Compound; Space group; observed; Functional; Volume [Å³/atom]
GdPd3; Pm-3m; volume = 16.98 Å³/atom (diffraction); vdW-DF2; 19.7